CoFe [P$\bar{6}$m2]; DFT-PBE; net magnetic moment: 2.06 μB/atom; vs measured: Fe0.5Co0.5 (Pm-3m): saturation moment per atom = 2.42 μB (magnetization)
Sb$_2$MnFeO$_6$ [R3]; revPBE; net magnetic moment: 0.10 μB/atom
KNaNiF4 [Fmm2], at 5 GPa; DFT-PBE; net magnetic moment: 0.00 μB/atom
W$_3$VSi$_5$ [Imm2]; DFT-PBE; net magnetic moment: 0.11 μB/atom